Computed values

Calculations on In$_{2}$AlP$_{2}$As [P3m1] with GGA-PBEsol yield a volume of 25 Å³ per atom.
With RPBE, we obtain for Ruddlesden-Popper strontium orthotitanate [I4/mmm] (ε_[100] = +2%, uniaxial) a computed band gap of 2.0 eV. As measured, unstrained Sr2TiO4 (I4/mmm) has a band gap of 3.5 eV (powder, UV-Vis against BaSO4).
Calculations on Ba$_{2}$TiSnO$_{6}$ [P4/mmm] ((110)-plane biaxial strain: -3%, cell clamped out of plane) with PET-MAD-S 1.6 (machine-learned potential) yield a strain-induced change in total energy of 33.10 meV/atom and a half-trace of the in-plane stress tensor (compression negative) of -14.14 GPa.
With PET-OMat-S (machine-learned potential), we obtain for Co$_{3}$Cu [P$\bar{3}$m1] an isotropic shear modulus μ (Hill approximation) of 76.95 GPa, an aggregate Young's modulus Y (VRH) of 199.7 GPa, an elastic stiffness c11 of 283.9 GPa, an elastic stiffness c12 of 126.1 GPa, an elastic stiffness c13 of 87.38 GPa and an elastic stiffness c33 of 310.2 GPa.
With WC, we obtain for AgCuSn$_{2}$ [Pnnm] a volume of 21 Å³ per atom.
Calculations on AlB2-type hafnium diboride [P6/mmm] with r²SCAN yield a density of states N(E) averaged over approximately E$_{F}$ ± 0.2 eV of 0.096 states/eV per atom, an isotropic shear modulus μ (Hill approximation) of 255.6 GPa, an aggregate Young's modulus Y (VRH) of 578.6 GPa, an elastic stiffness c11 of 627.6 GPa, an elastic stiffness c12 of 65.62 GPa and an elastic stiffness c13 of 127.8 GPa. In experiments on it, the shear modulus is 223 GPa (ceramic) and the Young's modulus is 500 GPa (AlB2 type).
Calculations on MgZnO2 [P3m1] (+2% biaxial strain in the (11-20) plane) with GGA-PBEsol (remark: without LO-TO splitting) yield a highest Γ-point phonon frequency of 523 cm^-1.
With GGA-PBEsol, we obtain for ordered Ge$_{0.5}$Si$_{0.5}$O$_{2}$ [Cmmm] ((001)-plane biaxial strain: +3%, cell clamped out of plane) a static ε$_{r}$ of 16.
With GGA-PBE, we obtain for Hf3TiN4 [R-3m] (+0.8% biaxial strain in the (10-10) plane) a lattice parameter a of 3.162 angstrom, a unit cell dimension c of 31.13 angstrom, a crystal density of 11.74 g/cm3, a mean nearest-neighbor separation of 2.229 angstrom, a minimum distance from Hf to its nearest neighbors of 2.228 angstrom and a longest Hf bond length in the first coordination shell of 2.273 angstrom.
With r²SCAN, we obtain for LiFe$_{6}$Ga$_{4}$ [R$\bar{3}$m] (biaxially strained by -4.5% in the (0001) plane) a computed band gap of 0.0 eV.
Calculations on NiAs-type NiBi [P63/mmc] (+1.6% biaxial strain in the (11-20) plane) with WC yield a density of states N(E) averaged over approximately E$_{F}$ ± 0.2 eV of 0.635 states/eV per atom.
Calculations on In3Ga2AlN6 [P3m1] (+3% uniaxial strain along [11-20], other dimensions held) with PET-OMat-S (machine-learned potential) yield a strain-induced change in total energy of 8.739 meV/atom and a uniaxial normal stress (compression negative) of 6.630 GPa.
With r²SCAN, we obtain for HfWO5 [I4mm] a volume of 19 Å³ per atom.
With GGA-PBE, we obtain for ordered Ge$_{0.2}$Si$_{0.8}$ [R3m] (ε_[0001] = -2%, uniaxial) a strain-induced change in total energy of 4.534 meV/atom and a uniaxial normal stress (compression negative) of -3.430 GPa.
Calculations on VWN$_{2}$Se$_{2}$ [P4/mmm] with GGA-PBE (remark: doubtful: the average over energy may be far from the value at the Fermi level itself, and can even change the other way) yield a density of states N(E) averaged over approximately E$_{F}$ ± 0.2 eV of 0.625 states/eV per atom and an electron spin polarization in an energy window around E$_{F}$ of 22.03 %.
Calculations on NiAs-type PtSn [P6$_{3}$/mmc] (ε_[0001] = -0.5%, uniaxial) with GGA-PBEsol yield a density of states N(E) averaged over approximately E$_{F}$ ± 0.2 eV of 0.365 states/eV per atom, an average v$_{F}$ of 10.05 10⁵ m/s, a strain-induced change in total energy of 0.460 meV/atom and a uniaxial normal stress (compression negative) of -1.340 GPa.
With HSE, we obtain for ZrSnS$_{4}$ [P$\bar{3}$m1] a computed min. direct gap of 2.466 eV.
Calculations on Be$_{5}$Fe$_{2}$Al$_{4}$ [C2/m] (biaxially strained by -3.6% in the (001) plane) with GGA-PBE (remark: doubtful) yield a strain-induced change in total energy of 30.86 meV/atom.
Calculations on VNi$_{2}$ [I4/mmm] (fixed TaNi$_{2}$ cell) with GGA-PBE yield a minimum optical phonon frequency ω$_{min}$ at the Γ point (imaginary modes negative) of 143.3 cm^-1.
With GGA-PBEsol, we obtain for rock-salt silver bromide [Fm$\bar{3}$m] a volume of 23 Å³ per atom. Experimentally, it has a volume of 24.04 Å³/atom (diffraction).
Calculations on Ge$_{2}$Bi$_{2}$Se$_{5}$ [Cm] with PET-MAD-S 1.6 (machine-learned potential) yield an E$_{form}$ of -0.3 eV per atom.
Calculations on Ir$_{3}$MnN [Pm$\bar{3}$m] (fixed Ir$_{3}$CdN cell) with PW91 yield a total magnetic moment per atom of 1.0 μB/atom.
Calculations on Ga$_{5}$AlP$_{4}$As$_{2}$ [P3m1] (ε_[11$\bar{2}$0] = +1.6%, uniaxial) with PET-OMat-S (machine-learned potential) yield a strain-induced change in total energy of 1.833 meV/atom and a uniaxial normal stress (compression negative) of 1.612 GPa.
Calculations on stishovite (silica) with BKS (force field) yield a volume of 8 Å³ per atom. As measured, it has a volume of 7.77 Å³/atom (diffraction).